Calculated properties

Compound & Space group & System & Theory & Result & experiment \\
\hline
orthorhombic Ga$_6$S$_2$OSe$_6$ & Imm2 & - & SevenNet-0 (machine-learned potential) & polycrystalline shear modulus in the Voigt-Reuss-Hill approximation 15.23 GPa; Young's modulus E in the Hill approximation 37.96 GPa; ν$_H$ 0.246; polycrystalline longitudinal sound velocity 3.209 km/s; polycrystalline shear wave velocity 1.862 km/s; elastic-constant Debye temperature T$_D$ 211.8 K & - \\
Mn6NiBi2 & P-62m & -1% biaxial strain in the (10-10) plane & DFT (r2SCAN) & mean atomic volume 19 Å3/atom & - \\
monoclinic Te$_4$As$_3$PO$_2$ & Cm & - & MACE-MPA-0+D3(BJ) (machine-learned potential) & lowest ω$_{opt}$(Γ) (< 0 if imaginary) -49.19 cm⁻¹ & - \\
triclinic C$_6$H$_8$Br$_4$Hg$_2$N$_2$ & P$\bar{1}$ & - & r2SCAN+D3(BJ) & mean atomic volume 15 Å3/atom & volume = 15.39 Å³/atom (100 K, diffraction) \\
Cd5SeTe4 & I-4 & +4.5% shear strain between [110] and [001] & DFT (PBEsol) & directional harmonic mean hole mass ⟨1/m$_h$*⟩⁻¹ 0.147 m_0; E$_{strain}$ 4.218 meV/atom; τ 0.909 GPa & - \\
orthorhombic AuPd$_3$ & Cmmm & at a pressure of 6 GPa & EAM (force field) & mean atomic volume 15 Å3/atom & - \\
trigonal HfZr$_2$SiC$_4$ & P3m1 & at a pressure of 10 GPa & hybrid DFT (HSE06) & theoretical VBM–CBM gap 1.3 eV & - \\
tetragonal ordered MnSn$_{0.5}$Ge$_{0.5}$ & I4mm & under biaxial strain of +1% in the (001) plane & HISS & theoretical VBM–CBM gap 0.0 eV & - \\
Ti3Ru3IrPt2Sn3 & Imm2 & +1.5% uniaxial strain along [100] & DFT (r2SCAN) & largest Ti–ligand distance in the first coordination shell 2.962 Å; average lateral strain -0.528 % & - \\
orthorhombic Fe$_{14}$AlSn & Cmmm & - & DFT (r2SCAN) & mean atomic volume 12 Å3/atom & - \\
KScSe2 & P3m1 & - & PET-OMAD-S+D3(BJ) (machine-learned potential) & heat of formation -1.5 eV/atom & - \\
orthorhombic CdF$_2$ & Pnma & - & DFT (PBEsol) & bulk elastic modulus 86 GPa & CdF2 (fluorite, Fm-3m): bulk modulus = 100.53 GPa (295 K, isothermal, ultrasonic pulse) \\